NbMo2 (I4/mmm) by optB88-vdW -> Θ_D (elastic) 414.5 K
Sn3GeSe4 (Pm), -0.5% biaxial strain in the (001) plane by r2SCAN+rVV10 -> hole effective mass (harmonic mean over directions) 0.272 m_0, strain energy per atom 0.414 meV atom⁻¹, ⟨σ_∥⟩ (tension positive) -0.429 GPa
MgZn5O6 (C222) by r2SCAN+rVV10 -> calculated minimum vertical band gap 1.509 eV
Cs2VPbI6 (Fm-3m) by GGA-PBEsol -> density ρ 5.136 g/cc, average distance from each atom to its closest neighbor 3.106 Å, lattice constant a 11.85 Å, mean distance between the I site and its first-shell neighbors 2.793 Å
Mn2Ge2Se3Te (Pm), ε_[100] = -0.8%, uniaxial by rev-vdW-DF2 -> average volume per atom 22.1 Å³ per atom
ZrPtS4 (P2/m) by PBE+rVV10L -> calculated energy band gap 0.55 eV
LuAlHfO5 (Amm2), at 4 GPa by mBJ -> calculated energy band gap 5.30 eV
fcc molybdenum by GGA-PBEsol -> DOS within ~0.2 eV of E_F 1.241 states/eV per atom, ⟨v_F⟩ 5.627 10⁵ m/s, energy relative to the body-centred cubic (bcc) structure 437.6 meV atom⁻¹
Zr5NbN6 (P-3m1) by GGA-PBE -> average volume per atom 11.9 Å³ per atom
NbWMoSi6 (Imm2), external pressure of 8 GPa by MACE-MPA-0 (machine-learned potential) -> average volume per atom 13.5 Å³ per atom
chromium(III) arsenate (CrAsO4) (I-4) by optB86b-vdW+U -> calculated energy band gap 0.00 eV
ZrHf4N5 (I4/m) by MACE-MPA-0 (machine-learned potential) -> G_VRH 128.0 GPa, VRH-averaged elastic modulus E 332.4 GPa, stiffness matrix element C11 480.8 GPa, stiffness matrix element C12 184.9 GPa, stiffness matrix element C13 160.6 GPa, stiffness matrix element C33 503.4 GPa
LiScSTe (Pmm2), (001) in-plane biaxial strain of -3% by GGA-PBEsol -> average volume per atom 21.0 Å³ per atom
K2Na2OI2 (I4/mmm), +3.6% shear deformation between [100] and [001] by GGA-PBEsol -> strain energy per atom 0.632 meV atom⁻¹, τ 0.186 GPa
PbFCl-type BaFCl, +2.4% biaxial strain parallel to (001), zero out-of-plane strain by PBE+D3(BJ) -> strain energy per atom 7.735 meV atom⁻¹, ⟨σ_∥⟩ (tension positive) 2.038 GPa
Cr2I2ClBr3, sheet, isotropic in-plane strain of +0.5% by GGA-PBE -> largest local magnetic moment (spin contribution) 2.797 μ_B, strain energy per atom 0.105 meV atom⁻¹, average in-plane stress (tensile positive) 0.191 N/m
B3AlP4 (Cm) by HSE06@PBE -> calculated minimum vertical band gap 1.597 eV
beta-brass (CuZn) (Pm-3m) by GGA-PBE -> average volume per atom 13.1 Å³ per atom; vs measured: volume 12.77 Å³/atom (diffraction)
thallium(I) chloride (TlCl) (Cmcm) by SCAN -> formation energy -1.12 eV atom⁻¹; vs measured: TlCl (Pm-3m): formation enthalpy -204.1 kJ/mol (298 K)
W2MoSi6 (C222), -3% biaxial strain parallel to (010), zero out-of-plane strain by GGA-PBEsol (remark: without LO-TO splitting) -> top zone-centre optical mode 475 1/cm
Au4OS (P-43m) by r²SCAN -> formation energy -0.10 eV atom⁻¹
Ga2SeS (P-6m2), (0001) in-plane biaxial strain of -1.2% by LDA -> hole effective mass (harmonic mean over directions) 0.305 m_0, strain energy per atom 3.085 meV atom⁻¹, ⟨σ_∥⟩ (tension positive) -1.701 GPa
Ti2CrCN2 (P3m1) by MACE-MPA-0 (machine-learned potential) -> G_VRH 158.5 GPa, VRH-averaged elastic modulus E 394.9 GPa, stiffness matrix element C11 472.9 GPa, stiffness matrix element C12 155.8 GPa, stiffness matrix element C13 156.6 GPa, stiffness matrix element C33 445.0 GPa
BaMnSb2 (I4/mmm), -0.75% uniaxial strain along [110] by GGA-PBE -> mean lateral strain ε_lat 0.186 %